First-principles data

Th2NiC (space group Cmcm)
functional: r²SCAN
enthalpy of formation: -0.43 eV per atom

FeSc2Te4 (space group P2/m)
functional: r2SCAN+rVV10
enthalpy of formation: -1.00 eV per atom

SrGa2Sn3 (space group Pnma)
functional: r²SCAN
enthalpy of formation: -0.32 eV per atom

Zr2PtSb4 (space group P21/m)
functional: r2SCAN+rVV10
enthalpy of formation: -0.54 eV per atom

Rh4AsTe3 (space group Pmm2)
functional: r²SCAN
enthalpy of formation: -0.35 eV per atom

BaSr3Pt5 (space group Pmc21)
functional: r²SCAN
enthalpy of formation: -0.82 eV per atom

ScAl3O6 (space group Pna21)
functional: r²SCAN
enthalpy of formation: -3.41 eV per atom

yttrium zirconate (space group Amm2)
functional: r²SCAN
enthalpy of formation: -3.72 eV per atom
experimental value: Y2Zr2O7 (Fm-3m): formation enthalpy -985.18 kcal/mol (298 K)

barium orthotitanate (space group I4/mmm)
functional: r²SCAN
enthalpy of formation: -3.27 eV per atom
experimental value: Ba2TiO4 (P21/c): formation enthalpy -538 kcal/mol (298 K)

PtOF2 (space group P21/c)
functional: r2SCAN+rVV10
enthalpy of formation: -1.16 eV per atom

Ti3CdC2 (space group P-3m1)
functional: r²SCAN
enthalpy of formation: -0.79 eV per atom

Fe3Al4Si (space group C2/c), treated as non-magnetic
functional: r²SCAN
enthalpy of formation: 0.08 eV per atom

GaTa3N6 (space group Ia-3)
functional: r²SCAN
enthalpy of formation: -1.01 eV per atom

B2 ruthenium aluminide (space group Pm-3m)
functional: r²SCAN
enthalpy of formation: -0.71 eV per atom
experimental value: formation enthalpy -109 kJ/mol (calorimetry)

MgIn2Ga (space group P1)
functional: r²SCAN
enthalpy of formation: -0.09 eV per atom

Cr2Mn3H5 (space group I4/mmm)
functional: r²SCAN
enthalpy of formation: 0.00 eV per atom

TaSi2N4 (space group P63/mmc)
functional: r²SCAN
enthalpy of formation: -1.19 eV per atom

Zn3Fe14O24 (space group Imm2)
functional: r2SCAN+U
enthalpy of formation: -1.65 eV per atom

Co2NbTe6 (space group C2/m)
functional: r2SCAN+rVV10
enthalpy of formation: -0.29 eV per atom

LuFe2CrO6 (space group P1)
functional: r2SCAN+U
enthalpy of formation: -2.41 eV per atom

CaTa2Ni4 (space group I4/mmm)
functional: r²SCAN
enthalpy of formation: -0.04 eV per atom

PtSi2As4 (space group C2/m)
functional: r2SCAN+rVV10
enthalpy of formation: -0.29 eV per atom

NiPd2O3 (space group C2/c)
functional: r2SCAN+U
enthalpy of formation: -0.71 eV per atom

CoPdGe (space group P4/nmm)
functional: r²SCAN
enthalpy of formation: -0.22 eV per atom